DFT results

At the DFT (PBEsol) level, W3MoGeSi7 [P4mm] shows a ΔHf of -0.44 eV per atom.
At the rVV10 level, GeSbSe3 [R-3] shows a mass density of 5.177 g/cc, a nearest-neighbor distance averaged over all atoms of 2.541 Å, a unit-cell edge length a of 6.929 Å, a lattice parameter c of 19.96 Å and a mean bond length between the Ge site and its 4 nearest neighbours of 2.432 Å.
According to hybrid DFT (HSE06), SnCr2NiO6 [R3] (remark: without LO-TO splitting) has a highest phonon wavenumber at q = 0 (without LO–TO splitting) of 680 cm^-1.
Experimentally, KAlO2 (Pbca) has a formation enthalpy of -1141 kJ/mol (298 K). At the DFT (PBEsol) level, KAlO2 [I-42d] shows a ΔHf of -2.59 eV per atom.
At the DFT (PBEsol) level, AlRuTa [Cmcm] shows a speed of sound (longitudinal, polycrystalline) of 5.564 km s⁻¹, a speed of sound (shear waves, polycrystal) of 2.912 km s⁻¹ and a Debye temperature from elastic wave velocities of 388.9 K.
According to r2SCAN+D3(BJ)-ATM, Cu2BaGeS4 [P3121] has a lowest zone-centre optic mode frequency (negative when imaginary) of 48.72 cm^-1, a relative permittivity εr (electronic contribution, averaged over directions) of 7.037 and an isotropically averaged refractive index n(λ → ∞) of 2.653.
According to mBEEF, CdPSe3 [R-3] (remark: doubtful: it includes the strain energy of another functional's geometry) has a ΔHf of -0.33 eV per atom.
At the DFT (PBEsol) level, SnPb4STe4 [R3m] (remark: without LO-TO splitting) shows a highest phonon wavenumber at q = 0 (without LO–TO splitting) of 182 cm^-1.
According to DFT (r2SCAN), Na3GaI4 [I4/mmm] has a ΔHf of -1.30 eV per atom.
According to hybrid DFT (HSE06), Al4Ni3Ag [Cmmm] has a ΔHf of -0.54 eV per atom.
According to DFT (r2SCAN), LiNaTe [F-43m] has a Li2Te–Na2Te mixing energy (Fm-3m endmembers as reference) of 45.73 meV/atom.
According to LDA (VWN), NiCuMoTi3 [I4/mmm] has a DOS within ~0.4 eV of EF of 1.124 states/eV per atom.
According to MACE-MPA-0+D3(BJ) (machine-learned potential), K2Li2SnTe4 [Fmm2] has a ΔHf of -0.80 eV per atom.
According to DFT (PBEsol), Ca2InSbO6 [C2/m] has a ΔHf of -2.23 eV per atom.
According to DFT (PBEsol), CoCu8 [I4/mmm] has a speed of sound (shear waves, polycrystal) of 2.600 km s⁻¹ and a Debye temperature from elastic wave velocities of 388.2 K.
At the SG4 level, CaRbSbI6 [P312] shows a lowest zone-centre optic mode frequency (negative when imaginary) of 14.80 cm^-1, a relative permittivity εr (electronic contribution, averaged over directions) of 3.900, an isotropically averaged refractive index n(λ → ∞) of 1.975 and a birefringence Δn (ne − no) of -0.239.
According to optB86b-vdW, Ni2PtRu3W2 [Fmmm] (remark: doubtful: it includes the strain energy of another functional's geometry) has a WRu2Ni–WPt2Ni mixing energy (P4/mmm endmembers as reference) of -26.34 meV/atom.
At the hybrid DFT (HSE06) level, Pb3MgO4 [P-43m] shows a lowest zone-centre optic mode frequency (negative when imaginary) of -182.5 cm^-1.
According to PET-MAD-S 1.6 (machine-learned potential), Ga3Cs3SbAs2H3 [R3] has a bulk elastic modulus of 32 GPa.
According to DFT (PBEsol), ordered In0.75Al0.25As [Pm] has a lowest zone-centre optic mode frequency (negative when imaginary) of 39.48 cm^-1.
At the PET-MAD-S 1.6 (machine-learned potential) level, KRbIn2As2O [Cm] (+0.75% shear strain between [010] and [100]) (remark: without LO-TO splitting) shows a highest phonon wavenumber at q = 0 (without LO–TO splitting) of 583 cm^-1.
According to MVS, Al2InNAs2 [Imm2] (cell parameters taken from InAl2NP2) has a calculated electronic band gap of 1.22 eV.
Experimentally, unstrained CdO (Fm-3m) has a volume of 12.94 Å³/atom (diffraction). According to DFT (r2SCAN), CdO [Fm-3m] (-1.2% biaxial strain in the (001) plane) has a mean atomic volume of 12.9 Å3/atom.
At the DFT (PBEsol) level, CaLaAg4 [Imm2] shows a bulk elastic modulus of 65 GPa.
At the Hartree-Fock level, LuCaNaH6 [P-6] (pressurized to 2.5 GPa) shows a lowest zone-centre optic mode frequency (negative when imaginary) of 20.55 cm^-1.
According to HSE12s, NbTa2VC4 [Cmmm] has a calculated electronic band gap of 0.00 eV.
According to DFT (r2SCAN), BeCsBrCl2 [Cc] (-1.2% [100] uniaxial strain) has a unit-cell edge length a of 7.335 Å, a lattice constant b of 14.13 Å, a lattice parameter c of 6.005 Å, a mass density of 3.124 g/cc, a nearest-neighbor distance averaged over all atoms of 2.343 Å and a shortest Cs nearest-neighbour distance of 3.546 Å.
At the DFT (r2SCAN) level, SnRhNb half-Heusler (+0.75% [111] uniaxial strain) shows a calculated Eg (direct) of 1.124 eV.
At the DFT (r2SCAN) level, Lu3Li2NaS6 [C2/m] (remark: doubtful) shows an average electron effective mass of 0.47 m0.
At the DFT (LDA) level, ZnCu2SiSe2Te2 [Fmm2] (+2% [001] uniaxial strain) (remark: doubtful: differences from other cells or methods may come from unequal k-meshes, smearings or other settings; without LO-TO splitting) shows a highest phonon wavenumber at q = 0 (without LO–TO splitting) of 372 cm^-1.
According to AM05, Nb3C2 [P4/mbm] has a ΔHf of -0.27 eV per atom.
At the DFT (r2SCAN) level, Ga2InNAs2 [Imm2] (strained +3.38% in shear between [100] and [001]) shows a nearest-neighbor distance averaged over all atoms of 2.274 Å, a shortest N nearest-neighbour distance of 2.099 Å and a maximum first-shell N–neighbour separation r_max of 2.241 Å.